Simulation summary

Task: estimate the SevenNet-0 (machine-learned potential) result for bct silicon (space group I4/mmm, No. 139).
Answer: V/N 21.3 A^3/atom
Experimentally, Si (Fd-3m) has a volume of 20.02 Å³/atom (diffraction).

Q: What does DFT (r2SCAN) give for monoclinic AgNi$_3$ (space group C2/m, No. 12)?
A: The magnetic moment is 0.53 μB per atom.

Q: What does SevenNet-l3i5 (machine-learned potential) give for trigonal CaO$_8$Zn$_7$ (space group P3m1, No. 156) (+0.75% biaxial strain in the (10-10) plane)?
A: The ΔE vs. the undeformed cell is 0.656 meV/atom and the average in-plane stress (σ$_{xx}$ + σ$_{yy}$)/2 (tensile > 0) is 1.080 GPa.

Q: What does sX-LDA give for tetragonal Cd$_4$S$_2$SeTe (space group I$\bar{4}$m2, No. 119)?
A: The N(E) within ~0.4 eV of E$_F$ is 0.173 states/eV per atom.

Task: estimate the rev-vdW-DF2 result for orthorhombic RhV (space group Cmcm, No. 63).
Answer: V/N 13.5 A^3/atom
Experimentally, RhV (P4/mmm) has a volume of 13.58 Å³/atom (diffraction).

Q: What does r2SCAN-L give for alpha-NbPd$_3$ (-0.5% biaxial strain in the (110) plane)?
A: The N(E) within ~0.2 eV of E$_F$ is 0.504 states/eV per atom, the avg. Fermi velocity v$_F$ is 4.406 10⁵ m/s, the ΔE vs. the undeformed cell is 0.894 meV/atom and the average in-plane stress (σ$_{xx}$ + σ$_{yy}$)/2 (tensile > 0) is -1.814 GPa.

Task: estimate the DFT (r2SCAN) result for BaSr5S2Se4 (space group Cm) (remark: doubtful).
Answer: average electron effective mass 0.41 mₑ

Q: What does HISS+SOC give for tetragonal Ni$_3$Sn (space group I4/mmm, No. 139)?
A: The N(E) within ~0.4 eV of E$_F$ is 0.362 states/eV per atom.